DFT results

| Formula | Space group | Case | Functional | Remark | Result | observed |
|---|---|---|---|---|---|---|
| VAlSe$_{4}$ | No. 82 | - | DFT-PBEsol | without LO-TO splitting | highest zone-center phonon frequency 377 cm⁻¹ | - |
| IrPtO4 | Cmmm | - | LAK | - | density of states within about 0.2 eV of the Fermi level 0.606 states/eV per atom | - |
| GaAs (gallium arsenide) | - | (001) in-plane biaxial strain of -1% | DFT (LDA) | - | hole mass (harmonic mean over directions) 0.080 m_e; energy relative to the unstrained cell 1.874 meV/atom; mean in-plane stress, positive in tension -1.283 GPa | unstrained GaAs (F-43m): hole mass 0.5 m_e (averaged) |
| Zr$_{2}$PbBaO$_{6}$ | No. 25 | [010] axis strained uniaxially by -0.5% | HSE06@PBE | - | calculated band gap 4.96 eV | - |
| Ni (nickel) | - | (111) in-plane biaxial strain of -0.5% | DFT-PBE | - | volume 11.0 Å³ per atom | unstrained Ni (Fm-3m): volume 10.94 Å³/atom (diffraction) |
| Ge2SSe | - | sheet | r²SCAN+rVV10 | doubtful: it relaxed to a cell whose proportions differ from the given one's by over 8% | electron affinity 3.39 eV | - |
| LaYBr3Cl3 | P-6 | +0.75% biaxial strain in the (0001) plane | DFT (LDA) | - | calculated band gap 3.37 eV | - |
| Ba3CrO4F | I4/mcm | - | PBE+U | - | volume 17.8 Å³ per atom | - |
| Fe$_{3}$Mn$_{3}$HfSiGe$_{5}$ | No. 3 | +1.6% biaxial (100) strain at constant perpendicular cell length | AM05 | - | net magnetic moment 0.76 μB per atom | - |
| NiRu$_{5}$Ge$_{3}$Si$_{3}$ | No. 44 | [010] axis strained uniaxially by +2.4% | DFT (r2SCAN) | - | longest distance from Si to its first shell of neighbours 3.023 Å; mean transverse strain -0.852 % | - |
| Ni$_{5}$PtFe$_{4}$ | No. 10 | (100) in-plane biaxial strain of -4.5% | DFT-PBE | - | density of states within about 0.2 eV of the Fermi level 0.883 states/eV per atom; spin polarisation near the Fermi level -46.09 %; largest spin moment on one atom 2.612 μB | - |
| NbMoRuCo | Pmmm | - | DFT-PBEsol | - | lowest optical phonon at the zone centre (negative if imaginary) 104.7 cm⁻¹ | - |
| FeSbS$_{4}$ | No. 8 | - | PBE+D3(BJ) | - | density of states within about 0.4 eV of the Fermi level 0.751 states/eV per atom; largest spin moment on one atom 1.868 μB | - |
| Ru3NiSi4 | Pm | -3.6% biaxial strain in the (100) plane | DFT-PBEsol | - | density of states within about 0.2 eV of the Fermi level 0.366 states/eV per atom; energy relative to the unstrained cell 40.05 meV/atom; mean in-plane stress, positive in tension -14.17 GPa | - |
| AlInSb$_{2}$ | No. 156 | +1.8% [11$\bar{2}$0]/[0001] shear strain | PET-OMat-S (machine-learned potential) | - | lowest optical phonon at the zone centre (negative if imaginary) 36.43 cm⁻¹ | - |
| Ti$_{2}$HfBa$_{3}$O$_{9}$ | No. 38 | - | TPSS | doubtful | hole mass (harmonic mean over directions) 1.248 m_e | - |